We ran PET-MAD-S 1.6 (machine-learned potential) on Lu3InC in Pm-3m, no. 221 and found that its E_form is -0.72 eV/atom. We ran OFR2 on Au4Si2TeSe5 in Cm (remark: doubtful: it includes the strain energy of another functional's geometry) and found that its E_form is -0.07 eV/atom. When Ti5PbSi2 in I4/mcm, no. 140 is calculated with AM05 (remark: doubtful: it includes the strain energy of another functional's geometry), the E_form is -0.57 eV/atom. We ran r²SCAN on InBiS2 in C2/m, no. 12 and found that its E_form is -0.54 eV/atom. We ran DFT-LDA on C10H12As2O4 in P-1, no. 2 (remark: doubtful: it includes the strain energy of another functional's geometry) and found that its E_form is -0.28 eV/atom. We ran GGA-PBEsol on Zn2AlNO2 in Cmc21, no. 36 and found that its E_form is -1.56 eV/atom. We ran r²SCAN on D022 VPt3 in I4/mmm and found that its E_form is -0.52 eV/atom. In experiments on VPt3 (I4/mmm), the formation enthalpy is -110 kJ/mol (direct synthesis calorimetry at 1473 K). We ran SOGGA on CdRhTe in F-43m, no. 216 and found that its E_form is -0.19 eV/atom. When Ta2O5 in Cmmm (started as P2/m) is calculated with GGA-PBEsol, the E_form is -2.90 eV/atom. In experiments on Ta2O5 (β), the formation enthalpy is -489 kcal/mol (powder, 298.15 K, combustion bomb calorimetry). When BaYLiS3 in P21/m, no. 11 is calculated with HSE, the E_form is -2.14 eV/atom. When MgCd3ZnS3Se2 in P1, no. 1 (P1 ordering, 47% unlike pairs) is calculated with GGA-PBEsol (remark: doubtful: it relaxed to a cell whose proportions differ from the given one's by over 8%), the E_form is -0.78 eV/atom. When Ga2TeS in P-6m2 (P3m1 order with 0% unlike pairs) is calculated with PET-OMAD-S+D3(BJ) (machine-learned potential), the E_form is -0.43 eV/atom.